DFT results

Task: estimate the LDA result for Cl<sub>2</sub>O<sub>2</sub>TiZn (Pmm2) (remark: doubtful).
Answer: hole eff. mass (directional harmonic avg.) 2.282 m_e

Q: What does PBE give for ordered Hf<sub>0.5</sub>Zr<sub>0.5</sub>N (P4/mmm) (-0.8% biaxial strain parallel to (001))?
A: The cell volume per atom is 12 Å³/atom.

Q: What does GFN1-xTB (tight binding) give for the niobium selenide Nb<sub>2</sub>Se<sub>3</sub> (P2<sub>1</sub>/m) (-1.2% uniaxial deformation along [100])?
A: The cell volume per atom is 18 Å³/atom.
In experiments on unstrained Nb2Se3 (P21/m), the volume is 20.02 Å³/atom (diffraction).

Q: What does GFN1-xTB (tight binding) give for CGeSi<sub>2</sub> (Cm) (-2.4% biaxial strain parallel to (010))?
A: The N(E) within ~0.2 eV of E<sub>F</sub> is 0.039 states/eV per atom, the strain energy is 16.12 meV/atom and the average in-plane stress (σ<sub>xx</sub> + σ<sub>yy</sub>)/2 (tensile > 0) is -6.788 GPa.

Q: What does WC give for TaNbAl6 (Cmmm)?
A: The calculated E<sub>g</sub> is 0.0 eV.

Task: estimate the PBE result for PbFe2O4 (Cc) (+1.5% shear strain between [010] and [001]).
Answer: avg. NN distance r<sub>NN</sub> 1.924 Å, min. O–1NN distance 1.842 Å and largest O–ligand distance in the first coordination shell 1.883 Å

Q: What does PBE give for hexagonal close-packed Al (remark: without LO-TO splitting)?
A: The highest-frequency Γ mode without LO–TO splitting is 302 1/cm.

Task: estimate the PBEsol result for CGePb<sub>2</sub> (R3m).
Answer: cell volume per atom 25 Å³/atom

Task: estimate the GW (G₀W₀@PBE) result for ordered GeS<sub>0.25</sub>Se<sub>0.25</sub>Te<sub>0.5</sub> (Pm) (-2% biaxial strain parallel to (001)).
Answer: calculated E<sub>g</sub> 0.3 eV

Task: estimate the PBE result for ordered Hf<sub>0.5</sub>Ti<sub>0.5</sub>SiO<sub>4</sub> (I-4m2) (-1.2% biaxial strain parallel to (001)).
Answer: relative change in the (001) interplanar spacing 0.898 %

Q: What does GW (G₀W₀@PBE) give for ClHNa<sub>2</sub> (R-3m)?
A: The calculated minimum vertical band gap is 6.635 eV.

Q: What does SevenNet-0 (machine-learned potential) give for C<sub>2</sub>HfSi (P6<sub>3</sub>mc)?
A: The heat of formation is -0.2 eV atom⁻¹.

Q: What does PBE give for δ-AuSn (P6<sub>3</sub>/mmc) (-2% uniaxial deformation along [1-100])?
A: The unit cell dimension a is 4.365 Å, the lattice parameter c is 5.673 Å, the mass per unit volume is 11.01 g/cm³, the avg. NN distance r<sub>NN</sub> is 2.871 Å, the min. Sn–1NN distance is 2.906 Å and the largest Sn–ligand distance in the first coordination shell is 2.914 Å.
Measurements on unstrained AuSn (NiAs type, P63/mmc) find a density of 11.6 g/cm³. Measurements on unstrained AuSn (hexagonal, P63/mmc) find a = 4.328, c = 5.523 Å.

Task: estimate the mBJ result for Sr2ZrTiO6 (P4mm).
Answer: calculated E<sub>g</sub> 2.9 eV

Q: What does PET-MAD-S 1.6 (machine-learned potential) give for AuScGa<sub>2</sub> intermetallic (Fm-3m)?
A: The cell volume per atom is 17 Å³/atom.

Q: What does PBEsol give for Ti2VMn2Zn3 (Amm2) (+3% biaxial strain in the (001) plane, other dimensions held) (remark: doubtful)?
A: The avg. NN distance r<sub>NN</sub> is 2.580 Å, the min. Ti–1NN distance is 2.707 Å and the largest Ti–ligand distance in the first coordination shell is 3.245 Å.

Q: What does PBE give for Mg2SnSiO6 (R3) (remark: doubtful)?
A: The hole eff. mass (directional harmonic avg.) is 2.157 m_e.

Q: What does revPBE+D3(BJ) give for the sodium indium oxide NaInO<sub>2</sub> (R-3m) (-1% uniaxial deformation along [11-20])?
A: The effective mass of electrons is 0.30 m_e.

Task: estimate the PBEsol result for the silver lead phosphide Ag<sub>4</sub>PbP<sub>10</sub> (R3m).
Answer: mass per unit volume 5.130 g/cm³, avg. NN distance r<sub>NN</sub> 2.293 Å, unit cell dimension a 7.533 Å, lattice parameter c 18.74 Å and average Ag-site bond length (first coordination sphere) 2.428 Å

Task: estimate the HSE06 result for spinel CuS<sub>4</sub>V<sub>2</sub> (P = 1.5 GPa).
Answer: largest atomic spin magnetic moment 1.568 μB

Task: estimate the GLLB-SC result for the lithium tungsten oxide Li<sub>2</sub>W<sub>2</sub>O<sub>7</sub> (P-1) ((001) in-plane biaxial strain of +2%, no out-of-plane cell relaxation).
Answer: calculated minimum vertical band gap 5.793 eV
Experiment gives unstrained Li2W2O7 (P-1) a band gap of 4.03 eV (powder, UV-Vis diffuse reflectance).

Task: estimate the MACE-MPA-0 (machine-learned potential) result for ScZn<sub>5</sub> intermetallic (P6/mmm).
Answer: heat of formation -0.2 eV atom⁻¹

Task: estimate the PBE result for C<sub>5</sub>PbSi<sub>4</sub> (R3m).
Answer: mass per unit volume 5.272 g/cm³, avg. NN distance r<sub>NN</sub> 1.915 Å, unit cell dimension a 3.218 Å, lattice parameter c 40.00 Å and Pb-site bond length averaged over the 4 nearest neighbours 2.185 Å

Q: What does r2SCAN give for Na3GaF6 (Fm-3m) (on the lattice of Na3InF6)?
A: The effective mass of electrons is 0.57 m_e.

Q: What does LAK give for CeZnCuO4 (I4mm)?
A: The N(E) within ~0.2 eV of E<sub>F</sub> is 0.120 states/eV per atom.

Q: What does HSE06@PBE give for GeO2 (Cc) (-0.75% biaxial strain in the (001) plane)?
A: The calculated minimum vertical band gap is 5.222 eV.
As measured, unstrained GeO2 (rutile, P42/mnm) has a band gap of 4.68 eV (10 K, optical absorption).

Task: estimate the SevenNet-0 (machine-learned potential) result for the titanium cobalt nickel silicide TiCoNiSi<sub>6</sub> (P3m1) (+2% uniaxial deformation along [1-100]).
Answer: cell volume per atom 14 Å³/atom

Q: What does r2SCAN give for NbWTe4 (P-6m2)?
A: The N(E) within ~0.2 eV of E<sub>F</sub> is 0.522 states/eV per atom.

Q: What does LAK give for ordered In<sub>0.5</sub>Al<sub>1.5</sub>O<sub>3</sub> (Cm)?
A: The hole eff. mass (directional harmonic avg.) is 5.046 m_e.

Task: estimate the LDA (VWN) result for the cadmium zinc fluoride Cd<sub>2</sub>ZnF<sub>6</sub> (P-3m1) (remark: doubtful).
Answer: hole eff. mass (directional harmonic avg.) 3.822 m_e

Task: estimate the EAM (force field) result for FePt<sub>2</sub>Ni intermetallic (Cmmm) (-1% biaxial strain parallel to (001)).
Answer: cell volume per atom 13 Å³/atom

Q: What does optB88-vdW give for ordered Ga<sub>0.2</sub>In<sub>0.8</sub>As (Cm)?
A: The calculated E<sub>g</sub> is 0.0 eV.
Experiment gives Ga0.2In0.8As (alloy, zinc blende, F-43m) a band gap of 0.51 eV (film, 300 K, photoluminescence).